formula	space group	system	theory	remark	result	experiment
Fe6GaMg	P4/mmm, #123	-	PBEsol	-	density of states within about 0.2 eV of the Fermi energy 0.694 states/eV per atom; spin polarisation near the Fermi level -21.45 %; G_Hill 54.83 GPa; modulus of elasticity (Hill average) 146.6 GPa; second-order elastic constant C11 166.7 GPa; second-order elastic constant C12 139.2 GPa	-
CsCl-type RhIn	Pm-3m	+1.5% uniaxial strain along [111]	HSE06	-	density of states within about 0.2 eV of the Fermi energy 0.346 states/eV per atom; average Fermi velocity 7.684 10⁵ m/s	-
ordered Ta0.5Nb0.5RuCu2	Pmm2, #25	-2% strain applied along the [001] axis	r²SCAN	-	density of states within about 0.2 eV of the Fermi energy 0.631 states/eV per atom; energy difference ΔE with respect to the unstrained lattice 2.074 meV atom⁻¹; uniaxial stress (+ tensile, − compressive) -2.476 GPa	-
CsMg2Pb2As3	Pmmm	-	rMGGAC	-	density of states within about 0.2 eV of the Fermi energy 0.098 states/eV per atom	-
Sr2Pt3ZnSb4	P-4m2, #115	-	HSE06	-	density of states within about 0.2 eV of the Fermi energy 0.246 states/eV per atom	-
L12 FePd3	-	-	r2SCAN+SOC	-	density of states within about 0.2 eV of the Fermi energy 0.644 states/eV per atom; max. atomic spin moment ms 3.505 Bohr magnetons; maximum on-site orbital magnetic moment (absolute value) 0.061 Bohr magnetons	ordered moment = 2.73 μB (Cu3Au type, for Fe, 300 K, neutron diffraction and magnetization)
Ta2Au	I4/mmm, #139	-	TPSS	-	density of states within about 0.2 eV of the Fermi energy 0.600 states/eV per atom; average Fermi velocity 5.688 10⁵ m/s	-
MgScIr4	F-43m, #216	-0.5% strain applied along the [111] axis	r2SCAN+SOC	-	density of states within about 0.2 eV of the Fermi energy 0.873 states/eV per atom	-
Au6Cu2Zn	Fmmm, #69	-	r2SCAN+rVV10	-	density of states within about 0.2 eV of the Fermi energy 0.293 states/eV per atom	-
Co5Ge	P-3m1, #164	-	HSE06	-	density of states within about 0.2 eV of the Fermi energy 0.404 states/eV per atom; spin polarisation near the Fermi level -47.52 %; max. atomic spin moment ms 2.236 Bohr magnetons	-
CmPt2	Fd-3m, #227	-1% strain applied along the [111] axis	PBEsol	-	density of states within about 0.2 eV of the Fermi energy 0.502 states/eV per atom; max. atomic spin moment ms 6.681 Bohr magnetons; energy difference ΔE with respect to the unstrained lattice 1.481 meV atom⁻¹; uniaxial stress (+ tensile, − compressive) -2.592 GPa	-
CoAu5Ga2Bi2	P3m1, #156	-	LDA	-	density of states within about 0.2 eV of the Fermi energy 0.449 states/eV per atom	-
Ti2ZrRuN4	P-6m2	at 6 GPa	r2SCAN+SOC	-	density of states within about 0.2 eV of the Fermi energy 0.700 states/eV per atom	-
Zr3O	P6322, #182	+3% biaxial strain in (11-20), no Poisson relaxation	PBEsol	-	density of states within about 0.2 eV of the Fermi energy 0.799 states/eV per atom; energy difference ΔE with respect to the unstrained lattice 28.82 meV atom⁻¹; mean in-plane stress (negative in compression) 8.421 GPa	-
Mn3Sn	Fm-3m	-	BEEF-vdW	not the ground state	density of states within about 0.2 eV of the Fermi energy 0.876 states/eV per atom; average Fermi velocity 2.109 10⁵ m/s; spin polarisation near the Fermi level 42.44 %; max. atomic spin moment ms 2.886 Bohr magnetons; energy per atom referenced to the P63/mmc structure 60.12 meV atom⁻¹	Mn3Sn (phase not stated): ordered moment = 3 μB (for Mn, approximate, non-collinear 120 degree order)
L10 NiPt	-	-1.2% isotropic strain within the (100) plane	LDA	-	density of states within about 0.2 eV of the Fermi energy 1.794 states/eV per atom; average Fermi velocity 2.977 10⁵ m/s; max. atomic spin moment ms 0.000 Bohr magnetons	unstrained Ni0.5Pt0.5 (alloy, Fm-3m): ordered moment = 0.28 μB (for Ni, magnetic diffuse neutron scattering)
Ta3W2Mo3	Pmmm, #47	-	LDA	-	density of states within about 0.2 eV of the Fermi energy 0.508 states/eV per atom	-
ScTaZr6	P-6m2, #187	-	LDA	-	density of states within about 0.2 eV of the Fermi energy 1.097 states/eV per atom	-
TaVPd	P4mm, #99	pressure: 1.5 GPa	r2SCAN+rVV10	-	density of states within about 0.2 eV of the Fermi energy 0.867 states/eV per atom	-
A15 iron	-	-	r²SCAN	-	density of states within about 0.2 eV of the Fermi energy 0.760 states/eV per atom; spin polarisation near the Fermi level -69.71 %; max. atomic spin moment ms 2.768 Bohr magnetons	Fe (γ (fcc)): ordered moment = 0.7 μB (for Fe, precipitates in fcc copper, 1.5-4.6 K, neutron diffraction)
PdTe5	C2/m	+1% biaxial strain in the (001) plane	PBEsol	doubtful: it relaxed to a cell whose proportions differ from the given one's by over 8%	density of states within about 0.2 eV of the Fermi energy 0.266 states/eV per atom; energy difference ΔE with respect to the unstrained lattice 1.054 meV atom⁻¹; mean in-plane stress (negative in compression) 0.685 GPa	-
Pd2MnGa	Fm-3m, #225	pressure: 10 GPa	r²SCAN	-	density of states within about 0.2 eV of the Fermi energy 0.417 states/eV per atom; average Fermi velocity 7.750 10⁵ m/s; spin polarisation near the Fermi level -19.35 %; max. atomic spin moment ms 4.031 Bohr magnetons	-
CoRhAs2	Pmn21	-	mBEEF	-	density of states within about 0.2 eV of the Fermi energy 0.499 states/eV per atom; energy per atom referenced to the P21/m structure 28.06 meV atom⁻¹	-
Zr2CoNiBi2	P-4m2, #115	-	vdW-DF3-opt2	-	density of states within about 0.2 eV of the Fermi energy 0.501 states/eV per atom	-